Simulation summary

Within G0W0@r²SCAN, Nb2O5 in C2 is found to have a calculated excess of the least direct gap over the band gap by G0W0, before the exciton of 0.56 eV.
Within DFT (r2SCAN), InFeO3 in R32, rhombohedral is found to have a shear modulus of 72 GPa and a Young's modulus of 192 GPa.
Within r²SCAN+U, NbScNi2O6 in R3, rhombohedral is found to have a largest atomic moment of 1.70 μB, a magnetisation of 0.00 T and a lead of parallel spins over the best other order of -3 meV per magnetic atom.
Within DFT (r2SCAN), Fe6Mn(10-13) in P-6m2, hexagonal is found to have a surface energy of 2.1 J/m2.
Rb12GaGe4NbS18 in Cm, monoclinic was studied in DD-r²SCANH with spin-orbit coupling, where its calculated band gap equals 2.6 eV.
Within DFT (r2SCAN), Mn3Ge5 in P-4n2, tetragonal is found to have a volume of 15 Å³/atom.
Within r²SCAN+rVV10, RuBiLaO5 in P-1, triclinic (no spin) is found to have a density of 8.27 g/cm³, a cohesive energy of 5.53 eV/atom and a states at Fermi level of 0.304 per eV per atom.
BaHfSnTe5 in P-1 was studied in DFT (r2SCAN), where its density equals 6.08 g/cm³, its energy above competing phases equals 61 meV/atom and its cohesive energy equals 3.81 eV/atom.
Within DFT (r2SCAN), calcium sulfate in P3121, trigonal is found to have a shear modulus of 36 GPa and a Young's modulus of 90 GPa. Experiment gives CaSO4 (anhydrite, Cmcm) a shear modulus of 33.6 GPa and a Young's modulus of 79 GPa.
Within DFT (r2SCAN), FeMoCa in P21/m, monoclinic is found to have a formation energy of 0.4 eV/atom.
Within DFT (r2SCAN), Al5Au3Li in Imm2, orthorhombic is found to have a magnetic moment of 0.0 μB/atom.
VCr2MnTe6 in R-3, rhombohedral (double counting: fixed, kelvin: 600) was studied in r²SCAN+DMFT at 600 K with a fixed double counting, paramagnetic, where its paramagnet's gap by DMFT equals 0.0 eV, its paramagnet's largest lasting local moment along one axis by DMFT equals 3.78 μB and its largest instantaneous local moment along one axis by DMFT equals 3.92 μB.
Within GW (G0W0@r²SCAN), Ti2Li3KF12 in P312, trigonal (start: r²SCAN) is found to have a calculated band gap of 9.9 eV.
Within r²SCAN+rVV10, NbSn3Te5 in Amm2, orthorhombic is found to have a volume of 30 Å³/atom.
ScSiBi4 in P-1, triclinic was studied in r²SCAN+rVV10, where its formation energy equals -0.2 eV/atom.
Ni2ScLi3 in P4/mmm, tetragonal was studied in DFT (r2SCAN) (remark: the magnetic order is undecided), where its magnetic moment equals 0.1 μB/atom.
Mo3VMgN6(11-23) in P-6c2, hexagonal was studied in DFT (PBEsol), where its surface energy equals 2.3 J/m2.
Within DFT (r2SCAN), GaCoMnV in F-43m, cubic is found to have a largest atomic moment of 2.23 μB, a magnetisation of 0.00 T and a size of the spin polarisation at Fermi level of 95 %. As measured, GaCoMnV (alloy, Fm-3m) has a saturation moment per atom of 0.0925 μB (5 K, magnetization).
titanium dioxide in Pnma, orthorhombic was studied in DFT (r2SCAN), where its density equals 2.70 g/cm³, its energy above competing phases equals 67 meV/atom and its cohesive energy equals 6.71 eV/atom. Measurements on TiO2 (phase not stated) find a cohesive energy of 456 kcal/mol (total bonding energy per mole of formula units). Measurements on TiO2 (rutile, P42/mnm) find a density of 4.23 g/cm³.
BeCdO2 in P21/c, monoclinic was studied in DFT (r2SCAN), where its density equals 6.30 g/cm³, its energy above competing phases equals 41 meV/atom and its cohesive energy equals 4.71 eV/atom.
Within DFT (r2SCAN), C15 Laves phase Ir2Ce (no spin) is found to have a volume of 18 Å³/atom.
NiMnN2 in R-3m was studied in DFT (r2SCAN), where its density equals 5.92 g/cm³, its cohesive energy equals 4.37 eV/atom and its states at Fermi level equals 0.56 per eV per atom.
Within DFT (r2SCAN), the (0001) surface of HfTi2 in P6/mmm is found to have a surface energy of 2.2 J/m2.
Cu3SiO5 in Cmc21, orthorhombic was studied in DFT (r2SCAN), where its volume equals 12 Å³/atom.